PdTeI2 (space group P21/m), +1.5% shear strain between [100] and [010]
functional: rev-vdW-DF2
strain energy E_s: 0.368 meV atom⁻¹
shear component of the stress tensor: 0.258 GPa

Sr3As2 (space group P-3m1)
functional: r2SCAN
remark: doubtful: it relaxed to a cell whose proportions differ from the given one's by over 8%
wavenumber of the lowest-lying optical phonon at the Brillouin zone centre (negative if imaginary): 84.42 cm^-1

Li2SnGeS4 (space group Cm, No. 8), -1.5% (100) biaxial strain
functional: Hartree-Fock
computed minimum direct band gap: 8.490 eV

NbPd2Al (space group P4/mmm, No. 123)
functional: PBEsol
Debye temperature from elastic constants: 396.5 K

La2CoIr3B4C2 (space group C222, No. 21)
functional: SevenNet-l3i5 (machine-learned potential)
G_H: 62.49 GPa
E_VRH: 170.9 GPa
Poisson's ratio (Hill): 0.367
isotropic aggregate V_P: 5.326 km/s
speed of sound (shear waves, polycrystal): 2.439 km/s
Debye temperature from elastic constants: 348.8 K

ScInPbBr6 (space group P312, No. 149)
functional: PBEsol
elastic stiffness constant C13: 11.82 GPa
elastic stiffness constant C33: 15.14 GPa
elastic stiffness constant C44: 6.78 GPa
Poisson's ratio (Hill): 0.364
isotropic aggregate V_P: 2.269 km/s
speed of sound (shear waves, polycrystal): 1.049 km/s

PbZnTe2 (space group R-3m, No. 166)
functional: r2SCAN
atomic volume: 29 Å^3/atom

YAlO2S (space group P4mm, No. 99), -3.6% (001) biaxial strain
functional: TASK
computed minimum direct band gap: 4.952 eV

VCu2Ge (space group I4/mmm, No. 139)
functional: RPA@PBEsol
remark: doubtful: it includes the strain energy of another functional's geometry
enthalpy of formation: 0.0 eV per atom

WSi (space group P213, No. 198)
functional: MACE-MPA-0 (machine-learned potential)
enthalpy of formation: -0.2 eV per atom

Cs2Sn2STe2 (space group C2/m)
functional: WC
remark: doubtful: it includes the strain energy of another functional's geometry
enthalpy of formation: -0.7 eV per atom

Sc5Sb4S (space group Immm, No. 71)
functional: mBEEF
electronic density of states near the Fermi level (within about 0.2 eV): 0.262 states/eV per atom

BTe (space group Fmm2, No. 42)
functional: r2SCAN
computed energy gap: 1.5 eV

NiGe (space group I4/mmm)
functional: MACE-MPA-0 (machine-learned potential)
energy relative to the P213 phase: 12.25 meV atom⁻¹

Mn4GaGe3 (space group R3)
functional: PBEsol+DMFT
computed energy gap: 0.0 eV

Ag5Au3 (space group P2/m, No. 10)
functional: EAM (force field)
remark: without LO-TO splitting
highest-frequency Γ mode without LO–TO splitting: 167 cm^-1

PbZnSeTe (space group Cc, No. 9)
functional: PET-OMAD-S (machine-learned potential)
bulk elastic modulus: 33 GPa

Mg3Sc2O6 (space group R3m)
functional: r2SCAN
elastic stiffness constant C13: 81.42 GPa
elastic stiffness constant C33: 219.2 GPa
elastic stiffness constant C44: 61.44 GPa
Poisson's ratio (Hill): 0.314
isotropic aggregate V_P: 8.370 km/s
speed of sound (shear waves, polycrystal): 4.359 km/s

TaAlGe (space group I4mm)
functional: PET-OMat-S (machine-learned potential)
remark: without LO-TO splitting
highest-frequency Γ mode without LO–TO splitting: 268 cm^-1

Fe2Co4AlGa (space group P4/nmm, No. 129)
functional: PBEsol
electronic density of states near the Fermi level (within about 0.4 eV): 0.503 states/eV per atom
spin polarization near the Fermi level: -13.16 %
highest spin moment of any atom: 2.725 Bohr magnetons

galena (PbS), +0.5% (110) biaxial strain
functional: PBEsol
strain energy E_s: 0.444 meV atom⁻¹
average in-plane stress (tensile positive): 0.569 GPa

Na2Nb2Se3S (space group P3m1, No. 156)
functional: PBEsol+DMFT
maximum long-time d-shell magnetic moment in the paramagnetic phase: 0.010 Bohr magnetons
largest instantaneous d-shell magnetic moment: 1.688 Bohr magnetons

NaNbS2 (space group P-6m2, No. 187)
functional: vdW-DF-cx
enthalpy of formation: -1.5 eV per atom

MoSn2S3Se3 (space group R3, No. 146)
functional: r2SCAN+rVV10
atomic volume: 24 Å^3/atom

LiBGeO4 (space group I-4, No. 82), -0.5% (110) biaxial strain
functional: PBEsol
cell length c: 6.865 Å
D_calc: 3.673 g/cm³
avg. NN distance r_NN: 1.588 Å
minimum distance from Li to its nearest neighbors: 1.977 Å
longest Li–X distance (X = first-shell neighbor): 1.984 Å
ε_⊥ (normal to the (110) plane): 0.352 %
lab value: unstrained LiBGeO4 (I-4): a = 4.502, c = 6.901 Å (diffraction)

Co2Cu3NiAl6 (space group Pm, No. 6), uniaxial strain ε = +1.5% along [001]
functional: PBEsol
computed energy gap: 0.0 eV

CsPbIBr2 (space group Cmc21)
functional: HSE06
atomic volume: 43 Å^3/atom

Sn4SiGe3 (space group Pmm2)
functional: r2SCAN
electronic density of states near the Fermi level (within about 0.2 eV): 0.067 states/eV per atom

Fe9O10 (space group P-1, No. 2)
functional: r2SCAN
remark: not the ground state
electronic density of states near the Fermi level (within about 0.4 eV): 0.307 states/eV per atom
spin polarization near the Fermi level: -99.95 %
highest spin moment of any atom: 3.752 Bohr magnetons

C4H6O (space group C2/c, No. 15)
functional: HSE06+D3(BJ)
enthalpy of formation: -0.2 eV per atom

MoPSb (space group Cmc21, No. 36), -0.8% (100) biaxial strain
functional: MACE-MPA-0 (machine-learned potential)
strain energy E_s: 1.615 meV atom⁻¹
average in-plane stress (tensile positive): -1.880 GPa

Y5ScPt3Pd3 (space group Imm2, No. 44)
functional: LDA
remark: doubtful: it includes the strain energy of another functional's geometry
enthalpy of formation: -1.0 eV per atom